First-principles data

According to PET-MAD-S 1.6+D3(BJ) (machine-learned potential), trigonal Be3Cd3SSe5 (No. 156) ((0001) in-plane biaxial strain of -4.5%) has a volume of 20.3 Å³/atom. At the GGA-PBE level, rhombohedral C5PbSi4 (No. 160) (under uniaxial strain of -1% in the [0001] direction) shows a volume of 11.9 Å³/atom. Measurements on AlPO4 (phase not stated) find an optical gap of 8.1 eV. At the LDA level, cristobalite-type aluminum phosphate (No. 82) shows a computed band gap of 6.30 eV. According to r²SCAN, spinel magnesium scandium sulfide (relaxed from I-42d) has an energy relative to the I41/amd structure of 0.000 meV/atom. According to GGA-PBE, tetragonal BiGaO3 (No. 140) has a computed smallest direct gap of 1.529 eV. At the LDA level, TiPtSe2Te2 (P-3m1) shows a computed band gap of 0.00 eV. According to GGA-PBE, orthorhombic MoSi4Ti (No. 22) (under uniaxial strain of +1.5% in the [001] direction) has a longest distance from Ti to its first shell of neighbours of 3.213 Å and a mean transverse strain of -0.452 %. In experiments on TiSi2 (Cmcm), the band gap is 0 eV (C49, metallic, no gap). At the rSCAN level, C49 titanium disilicide (No. 63) shows a computed band gap of 0.00 eV. In experiments on C (Fd-3m) at ambient pressure, the static permittivity is 5.7 (roughly). At the GGA-PBE level, cubic carbon (No. 227) (at p = 6 GPa) shows a static permittivity of 5.8. Measurements on unstrained Ba2LaO6Ru (P-1) find an ordered moment of 1.96 μB (powder, for Ru, neutron diffraction). At the GGA-PBEsol level, triclinic Ba2LaO6Ru (No. 2) (under uniaxial strain of -1% in the [100] direction) shows a largest spin moment on one atom of 1.946 μB, an energy relative to the unstrained cell of 0.506 meV/atom and a uniaxial stress, positive in tension of -1.005 GPa. According to SevenNet-l3i5 (machine-learned potential), orthorhombic GeSiW (No. 65) ((001) in-plane biaxial strain of -2.4%) has a volume of 14.1 Å³/atom. According to SevenNet-l3i5 (machine-learned potential), rhombohedral Mg3O7Zn4 (No. 160) has a bulk modulus of 125 GPa. At the GGA-PBEsol level, cubic Ga3La (No. 221) shows a volume of 21.2 Å³/atom. In the lab, VN (Fm-3m) shows a formation enthalpy of -52 kcal/mol (298 K). According to LDA, WC-type VN (P-6m2) (remark: doubtful: it includes the strain energy of another functional's geometry) has an energy of formation of -1.66 eV/atom. According to GGA-PBE, orthorhombic CsCuO2 (No. 63) ((001) in-plane biaxial strain of +0.75%) (remark: doubtful) has a hole mass (harmonic mean over directions) of 3.675 m_e. At the PBE+U level, LiZnCoF6 (P42nm) shows a net moment of 0.44 μB/atom.